PET-MAD-S 1.6 (machine-learned potential) predicts that orthorhombic ordered Hf$_{0.75}$Zr$_{0.25}$O$_{2}$ [Pmm2] has a cell volume per atom of 11.2 Å³ per atom.
vdW-DF-cx gives Cu2GaAlO4 [P-3m1] a cell volume per atom of 10.6 Å³ per atom.
PBEsol predicts that tetragonal PbTiO$_{3}$ [P4mm] (biaxial ε$_{∥}$ = +1%, (001) plane) has a cell volume per atom of 12.6 Å³ per atom. Experiment gives unstrained PbTiO3 (P4mm) a volume of 12.62 Å³/atom (298 K, diffraction).
PBEsol gives cubic Mo$_{6}$PtAl [Pm$\bar{3}$] a cell volume per atom of 15.1 Å³ per atom.
SevenNet-l3i5 (machine-learned potential) predicts that tetragonal Ba$_{4}$Zr$_{2}$SnPbO$_{12}$ [I4/mmm] has a cell volume per atom of 15.5 Å³ per atom.
MACE-MPA-0 (machine-learned potential) gives orthorhombic Cu$_{4}$PdNiSn$_{2}$ [Pmm2] (biaxial ε$_{∥}$ = -3%, (001) plane) a cell volume per atom of 14.1 Å³ per atom.
PBE predicts that tetragonal ordered HfGe$_{0.5}$Si$_{0.5}$O$_{4}$ [I$\bar{4}$m2] has a cell volume per atom of 11.6 Å³ per atom.
PET-OMat-S (machine-learned potential) gives tetragonal Au$_{2}$InSn [P4mm] (under 4 GPa pressure) a cell volume per atom of 22.4 Å³ per atom.
PBE gives rock-salt NaI (under 1 GPa pressure) a cell volume per atom of 32.8 Å³ per atom. Experiment gives NaI (Fm-3m) at ambient pressure a volume of 33.90 Å³/atom (diffraction).
PBEsol predicts that hexagonal LuRuB [P$\bar{6}$2m] has a cell volume per atom of 13.7 Å³ per atom.
LDA predicts that Nb2AsP [Imm2] (-2.25% biaxial strain in the (001) plane) has a cell volume per atom of 15.7 Å³ per atom.
MEAM (force field) gives 15R-SiC a cell volume per atom of 10.2 Å³ per atom. Measurements on SiC (P3m1) find a volume of 10.33 Å³/atom (diffraction).
rigid-ion Morse (force field) gives Zn2Al2O5 [P63/mmc] (at 12 GPa) a cell volume per atom of 9.5 Å³ per atom.
PBEsol gives rhombohedral InSbSTe$_{2}$ [R3m] a cell volume per atom of 27.1 Å³ per atom.
PET-OMat-S (machine-learned potential) gives tetragonal Fe$_{2}$Pt$_{3}$Ni$_{3}$ [P$\bar{4}$m2] (biaxial ε$_{∥}$ = -1%, (001) plane) a cell volume per atom of 12.7 Å³ per atom.
r2SCAN predicts that monoclinic Pb$_{6}$SeTe$_{5}$ [P2/m] has a cell volume per atom of 34.0 Å³ per atom.
EAM (force field) gives awaruite (FeNi$_{3}$) (uniaxial strain ε = +1.5% along [001]) a cell volume per atom of 10.4 Å³ per atom. In experiments on unstrained FeNi3 (Pm-3m), the volume is 11.14 Å³/atom (diffraction).
PBEsol predicts that rhombohedral LaAs$_{2}$FeO$_{6}$ [R3m] has a cell volume per atom of 16.7 Å³ per atom.
PET-OMat-S+D3(BJ) (machine-learned potential) gives WMoS4 [P-6m2] (-1% biaxial strain in the (0001) plane) a cell volume per atom of 17.3 Å³ per atom.
GFN1-xTB (tight binding) predicts that SnSi2 [Fm-3m] has a cell volume per atom of 21.8 Å³ per atom.
PET-OMat-S (machine-learned potential) predicts that antiperovskite La$_{3}$AlC has a cell volume per atom of 28.1 Å³ per atom.
SevenNet-0 (machine-learned potential) gives trigonal Ti$_{2}$NbAlC$_{2}$ [P3m1] (under 6 GPa pressure) a cell volume per atom of 12.7 Å³ per atom.
PET-OMat-S (machine-learned potential) gives rhombohedral RuFe$_{3}$Pb$_{4}$ [R3] a cell volume per atom of 20.2 Å³ per atom.
SevenNet-0 (machine-learned potential) gives cubic WS$_{2}$ [Fd$\bar{3}$m] a cell volume per atom of 17.5 Å³ per atom. Experiment gives WS2 (R3m) a volume of 17.74 Å³/atom (diffraction).